## trigonal Al2Co (P-3m1), 4 GPa
EAM (force field) results
lowest optical-branch frequency at the BZ center (negative for an imaginary mode): 186.6 1/cm

## PbSi2Ge3 (Cm)
GGA-PBE results
mass density: 5.272 g/cc
avg. NN distance r_NN: 2.474 Å
unit-cell parameter a: 7.175 Å
b: 12.44 Å
length of lattice vector c: 7.204 Å
lattice parameter β (conventional cell): 109.4 °

## monoclinic BiIn2Au3 (C2/m)
GGA-PBEsol results
E_form: -0.03 eV/atom

## cubic Co6Eu6P17 (I-43m)
PBE+U results
E_form: -0.66 eV/atom

## cubic gold (Au) (Fm-3m), 16 GPa
GGA-PBE results
volume: 16.4 Å3/atom
lab value: Au (Fm-3m) at ambient pressure: volume = 16.88 Å³/atom (293 K, diffraction)

## trigonal HfSiC2 (P3m1), P3m1 ordered phase, 38% dissimilar pairs
MACE-MPA-0 (machine-learned potential) results
volume: 13.3 Å3/atom

## BC8 silicon, biaxial ε_∥ = +2%, (001) plane
SCC-DFTB (tight binding) results
volume: 19.1 Å3/atom
lab value: unstrained Si (Ia-3): volume = 18.26 Å³/atom (diffraction)

## zinc-blende GaAs (F-43m), +2% uniaxial strain along [111]
vdW-DF-cx results
energy difference ΔE with respect to the unstrained lattice: 3.605 meV per atom
uniaxial stress (tension positive): 2.375 GPa

## WSSe, sheet, ε_biax = +1.5% in plane
SCAN results
remark: doubtful
CBM depth below vacuum: 4.52 eV

## trigonal selenium
LDA results
ΔE relative to P3221: 0.00 meV per atom

## orthorhombic ZnCd2S2Se (Imm2), -3.6% uniaxial deformation along [010]
GGA-PBEsol results
unit-cell parameter a: 4.070 Å
b: 11.72 Å
length of lattice vector c: 5.935 Å
mass density: 5.083 g/cc
avg. NN distance r_NN: 2.399 Å
shortest Zn–neighbor distance in the first coordination shell: 2.304 Å

## RuVO4 (Cmmm), +3% biaxial strain in the (001) plane
GGA-PBEsol results
volume: 10.2 Å3/atom

## hexagonal Hf3P2S3 (P-62m)
GGA-PBEsol results
remark: without LO-TO splitting
maximum zone-center phonon frequency (no LO-TO splitting): 406 1/cm

## PtNiGe2 (P21/c), -3.6% uniaxial strain along [001]
GGA-PBE results
density of electronic states g(E) within roughly 0.4 eV on either side of the Fermi level: 0.325 states/eV per atom

## rhombohedral InGdN2 (R-3m), ε_biax = +3% in the (0001) plane, all other strains zero
r²SCAN results
net magnetic moment μ: 1.75 Bohr magnetons per atom

## trigonal ordered Al0.75Ga0.25N (P3m1), shear strain of +4.5% between the [1-100] and [0001] directions
revTPSS results
calculated minimum direct energy gap: 2.982 eV
lab value: Al0.75Ga0.25N (alloy, wurtzite, P63mc): band gap = 5.25 eV (film, 300 K, deep-UV photoluminescence)